{"compound": "BiInTe3", "system": "sheet", "method": "HSE03", "remark": "doubtful", "E_vac − E_VBM [eV]": 5.6}
{"compound": "S (elemental sulfur)", "space_group": "P3₂21", "system": "uniaxially strained by +3% along [11̄00]", "experiment": "unstrained S (Fddd): highest zone-centre phonon = 476.8 cm⁻¹ (vibrational spectroscopy below 20 K)", "method": "PET-MAD-S 1.6+D3(BJ) (machine-learned potential)", "remark": "without LO-TO splitting", "maximum zone-center phonon frequency (no LO-TO splitting) [cm-1]": 460}
{"compound": "Ba₂RuNbO₆", "space_group": "P4/mmm", "system": "(110) biaxial strain, ε = +3%", "method": "vdW-DF2", "net magnetization [Bohr magnetons per atom]": 0.1}
{"compound": "B₂NAs", "space_group": "P4̄m2", "method": "PBE", "mean atomic volume [Å^3/atom]": 10}
{"compound": "Ta3As5", "space_group": "Pmmm", "method": "PBE", "mean atomic volume [Å^3/atom]": 17}
{"compound": "SnGe₃Si₂N₈", "space_group": "Imm2", "method": "PBE", "calculated energy gap [eV]": 2.2}
{"compound": "MnFePt₆", "space_group": "P4/mmm", "system": "(100) biaxial strain, ε = +1.6%", "method": "PET-OMat-S (machine-learned potential)", "mean atomic volume [Å^3/atom]": 15}
{"compound": "tetragonal lead(II) titanate", "space_group": "P4mm", "system": "uniaxially strained by +0.75% along [110]", "experiment": "unstrained PbTiO3 (P4mm): volume = 12.68 Å³/atom (298 K, diffraction)", "method": "SevenNet-0 (machine-learned potential)", "mean atomic volume [Å^3/atom]": 14}
{"compound": "La₂GaYO₆", "space_group": "R3̄", "method": "PBE", "remark": "doubtful", "electron effective mass m* [m₀]": 1.86}
{"compound": "Fe₂O₃ (diiron trioxide)", "space_group": "R3̄c", "system": "under uniaxial strain of -3% in the [0001] direction, other dimensions fixed", "method": "PBE", "remark": "doubtful", "strain energy [meV/atom]": 9.894}
{"compound": "Cd₃S₂Se", "space_group": "P3m1", "method": "PBEsol", "remark": "without LO-TO splitting", "maximum zone-center phonon frequency (no LO-TO splitting) [cm-1]": 291}
{"compound": "HfTiGe2Si2", "space_group": "F222", "method": "MACE-MPA-0 (machine-learned potential)", "mean atomic volume [Å^3/atom]": 16}